formula  symmetry  system  theory  remark  result  lab value
ZrVSiGe  Pmm2  2.5 GPa  PBEsol  -  mean atomic volume 15.7 Å3/atom  -
CuAlF₄  Cmmm  -  PBEsol  -  me* 0.66 m0  -
hexagonal-diamond Ge  P63/mmc  +1.2% biaxial strain in the (0001) plane  PBEsol  -  perpendicular strain ε⊥ along the (0001) normal -0.401 %  -
NiSn  Pnma  -  MACE-MPA-0 (machine-learned potential)  -  mean atomic volume 17.0 Å3/atom  NiSn (P63/mmc): volume = 18.18 Å³/atom (diffraction)
MgCdTe2  P3m1  +1.5% biaxial strain in the (0001) plane  PBEsol  -  me* 0.11 m0  -
AgSn2  Fm-3m  -  LDA  -  G_Hill 4.33 GPa; VRH-averaged elastic modulus E 12.75 GPa; C11 94.92 GPa; C12 62.90 GPa; C44 1.03 GPa; Poisson's ratio (Hill) 0.471  -
Hf₃Nb₂WN₆  Cmmm  -  r2SCAN  -  calculated energy band gap 0.00 eV  -
Mn₄O₃F₅  Imm2  -  PBE+U  -  mean atomic volume 12.1 Å3/atom  -
C  -  sheet, +3.2% biaxial strain in its plane  PBE  doubtful  electron work function 4.51 eV  -
Al2Ge2O5  P-3m1  -  r2SCAN+rVV10  -  E_f -1.87 eV/atom  -
HfS₂  -  nanosheet, uniaxially strained by +1% along a shortest lattice vector  PBE  -  calculated minimum direct energy gap 2.036 eV  -
δ-MoN  P63mc  -3% uniaxial strain along [1-100]  r2SCAN  doubtful: the cells may differ in a second way, such as a distortion that only some of them made, so their differences needn't come from the stated change  mean NN distance 2.149 Å; min. Mo–1NN distance 2.133 Å; maximum first-shell Mo–neighbour separation r_max 2.221 Å  -